alpha-iron, starting from orthorhombic Fmmm by GGA-PBE -> density 8.170 g/cm³, mean distance to the nearest neighbour 2.452 Å, lattice constant a 2.831 Å, shortest distance from Fe to another atom 2.452 Å; vs observed: density = 7.86 g/cm³ (α (bcc)), a = 2.866 Å (bcc, polycrystal, 298 K, high-purity vacuum-melted iron)
Sn3SiGe4 (R3, No. 146), +1% equibiaxial strain in (0001) by GFN1-xTB (tight binding) -> volume 24.1 Å³ per atom
tin silicide (Sn7Si) (P3m1, No. 156) by r2SCAN meta-GGA -> formation energy 0.08 eV per atom
sodium cobalt bismuth oxide (NaCo2BiO6) (P4mm, No. 99) by PBE+U -> magnetic moment 0.00 μB per atom
paraelectric hexagonal YGaO3 by SevenNet-l3i5 (machine-learned potential) (remark: without LO-TO splitting) -> highest zone-center phonon 661 cm⁻¹
cesium potassium fluoride (CsKF2) (P4/mmm, No. 123) by PBE+D3 -> electron effective mass 0.48 electron masses
cubic perovskite lead metastannate by LDA+U -> calculated band gap 1.22 eV; vs observed: PbSnO3 (Fd-3m): band gap = 2.8 eV (powder, UV-vis diffuse reflectance)
strontium ruthenium tin oxide (Sr2RuSnO6) (P4/mbm, No. 127) by GGA-PBE -> density of states within about 0.4 eV of the Fermi level 0.277 states/eV per atom, spin polarisation near the Fermi level -27.04 %, largest spin moment on one atom 1.221 μB
tetragonal PbTiO3 (P4mm), +0.75% uniaxial strain along [110] by SevenNet-0 (machine-learned potential) -> volume 14.3 Å³ per atom; vs observed: unstrained PbTiO3 (P4mm): volume = 12.68 Å³/atom (298 K, diffraction)
gallium aluminum antimonide (Ga3AlSb4) (Cm, No. 8), +2.4% equibiaxial strain in (001) by GGA-PBEsol -> volume 29.6 Å³ per atom
NbSi4C3Ge2 (P3m1, No. 156), at p = 12 GPa by GGA-PBEsol -> lattice constant a 2.957 Å, lattice constant c 16.72 Å, density 5.071 g/cm³, mean distance to the nearest neighbour 2.022 Å, shortest distance from C to its first shell of neighbours 1.807 Å, longest distance from C to its first shell of neighbours 1.887 Å
cubic perovskite strontium stannate, at p = 10 GPa by rigid-ion Morse (force field) -> volume 12.7 Å³ per atom; vs observed: SrSnO3 (Pnma) at ambient pressure: volume = 13.13 Å³/atom (diffraction)